Q: What does r²SCAN give for an Ir_{Zn} center in stannite Cu2ZnSiTe4 [I-42m] (substituted fraction x = 1/4)?
A: The a is 6.006 Å, the lattice parameter c is 11.72 Å, the ⟨d⟩ from the doped site to its 4 NNs is 2.554 Å and the ΔV_atom/V_atom is -0.595 %.

Q: What does r²SCAN give for a Mn_{Ti} center (site 1 of 2) in Zr2Ti4CrN7 [I4/mmm] (12.5% Mn-doped) (remark: not the ground state)?
A: The a is 3.086 Å, the lattice parameter c is 30.38 Å, the ⟨d⟩ from the doped site to its 6 NNs is 2.195 Å and the ΔV_atom/V_atom is 0.162 %.

Q: What does r²SCAN give for a Ti_{Al} center in Co2AlSi2 [P-3m1] (substituted fraction x = 1/6)?
A: The a is 3.908 Å, the lattice parameter c is 4.591 Å, the ⟨d⟩ from the doped site to its 6 NNs is 2.378 Å and the ΔV_atom/V_atom is 0.907 %.

Q: What does r²SCAN give for Ti2Ni3Cu3 [R32]?
A: The a is 6.775 Å, the lattice parameter c is 7.358 Å, the mass per unit volume is 7.877 g/cm³, the avg. NN distance rNN is 2.384 Å and the closest atom–atom distance is 2.339 Å.

Task: estimate the r²SCAN result for a Br_{S} center (site 4 of 4) in CdZn5S6 [R3] (substituted fraction x = 1/12).
Answer: a 6.825 Å, lattice parameter c 19.05 Å, ⟨d⟩ from the doped site to its 4 NNs 2.700 Å and ΔV_atom/V_atom 4.333 %

Q: What does HSE06 give for a 2D sheet of W2Mo3S9Se?
A: The a is 3.167 Å, the lattice parameter b is 27.42 Å and the geometric thickness (center to center of the outermost atoms) is 3.320 Å.

Q: What does r²SCAN give for a Pt_{Rh} center (site 3 of 3) in Ru5Rh3Co4 [P3m1] (16.7% Pt-doped)?
A: The a is 2.670 Å, the lattice parameter c is 25.07 Å, the ⟨d⟩ from the doped site to its 12 NNs is 2.700 Å and the ΔV_atom/V_atom is 0.589 %.

Task: estimate the r²SCAN result for La2VIr4Si3 [P-4m2].
Answer: a 4.167 Å and lattice parameter c 10.21 Å

Q: What does r²SCAN give for a S_{O} center in rhombohedral LaCuO3 (substituted fraction x = 1/24)?
A: The a is 5.541 Å, the lattice parameter c is 13.30 Å, the ⟨d⟩ from the doped site to its 2 NNs is 2.130 Å and the ΔV_atom/V_atom is 3.183 %.

Q: What does PBEsol give for Ge substituting for Sn in MnCo2Sn [P4/mmm] (25% Ge)?
A: The a is 4.026 Å, the lattice parameter c is 3.098 Å, the ⟨d⟩ from the doped site to its 14 NNs is 2.665 Å and the ΔV_atom/V_atom is -2.992 %.

Task: estimate the r²SCAN result for In substituting for Cd in MgCdHg2Te4 [P-42m] (1 in 4).
Answer: a 6.588 Å, lattice parameter c 6.549 Å, ⟨d⟩ from the doped site to its 4 NNs 2.854 Å and ΔV_atom/V_atom 1.496 %

Task: estimate the r²SCAN result for a Pt_{Cu} center (next to 8 Cu and 4 Rh) in Rh2Cu5 [P-1] (substituted fraction x = 1/20).
Answer: a 4.479 Å, lattice parameter b 6.165 Å, lattice parameter c 6.762 Å, ⟨d⟩ from the doped site to its 12 NNs 2.629 Å and ΔV_atom/V_atom 1.255 %

Q: What does r²SCAN give for CdInAlSe4 [I-4]?
A: The a is 5.984 Å and the lattice parameter c is 10.96 Å.

Q: What does HSE06 give for RbPS3 [Immm]?
A: The a is 7.119 Å, the lattice parameter b is 8.918 Å, the lattice parameter c is 9.426 Å, the mass per unit volume is 2.360 g/cm³, the avg. NN distance rNN is 2.330 Å and the closest atom–atom distance is 1.970 Å.
As measured, it has a = 6.953 Å (single crystal, 223 K, single-crystal X-ray diffraction, on the paper's own axes).

Q: What does r²SCAN give for YCuOSe [P4/nmm]?
A: The a is 3.871 Å and the lattice parameter c is 8.739 Å.
In experiments on YCuOSe (P4/nmm), a = 3.879, c = 8.731 Å (tetragonal layered LaCuOS-type, powder XRD).

Q: What does r²SCAN give for Ta substituting for V (site 1 of 7) in V15Mn [Cmmm] (1 in 30)?
A: The a is 5.946 Å, the lattice parameter b is 8.452 Å, the lattice parameter c is 8.401 Å, the ⟨d⟩ from the doped site to its 8 NNs is 2.665 Å and the ΔV_atom/V_atom is 1.288 %.